Simulation summary

Si4S7O (space group P1, triclinic), lattice parameters set to Ge4S7O values / HISS / calculated E_g 4.30 eV
Ga3AlP2As2 (space group R3m), +2% biaxial strain in the (11-20) plane / r2SCAN+D3(BJ)-ATM / volume 21.9 A^3/atom
VTe2 (vanadium ditelluride) (space group P-6m2, hexagonal) / r2SCAN / largest on-site spin moment 1.182 μ_B
Co3NiCu8 (space group P-3m1, trigonal) / r2SCAN / total magnetic moment per atom 0.49 Bohr magnetons per atom
Cs4GaI5 (space group I4, tetragonal) / PBEsol / volume 51.4 A^3/atom
BaSe3 (barium triselenide) (space group P-421m, tetragonal) / mBJ / calculated E_g 1.63 eV; vs experimental value: band gap = 1.6 eV (powder, optical absorption edge)
CrS2 (space group P-3m1) / r2SCAN+rVV10 / volume 17.2 A^3/atom
Zr2SSeTe2 (space group P3m1) / rev-vdW-DF2 / volume 27.4 A^3/atom
LuTaS4 (space group P2/c, monoclinic) / PBEsol / calculated E_g 0.84 eV
CuGaW2O8 (space group C2/c) / r2SCAN / formation energy from the elements -2.03 eV atom⁻¹
NaSbO2 (sodium antimonite) (space group C2/c, monoclinic) / HSE06 / calculated E_g 2.28 eV
La3Zn2Ge (space group Cmmm, orthorhombic) / PBEsol / ρ_calc 6.812 g/cm³ / average nearest-neighbor distance 3.147 Å / cell parameter a 5.207 Å / lattice constant b 15.81 Å / unit cell dimension c 3.672 Å / average of the 8 shortest interatomic distances from the Ge site 3.166 Å